Simulation summary

ordered KLiSe0.5Te0.5 (P4mm, tetragonal), under uniaxial strain of +1.2% in the [110] direction | DFT-PBEsol | atomic volume: 26.6 Å3/atom
alpha-tantalum hemicarbide, biaxially strained by +0.8% in the (11-20) plane | DFT (LDA) | atomic volume: 13.6 Å3/atom; vs observed: unstrained Ta2C (P-3m1): volume 13.77 Å³/atom (293 K, diffraction)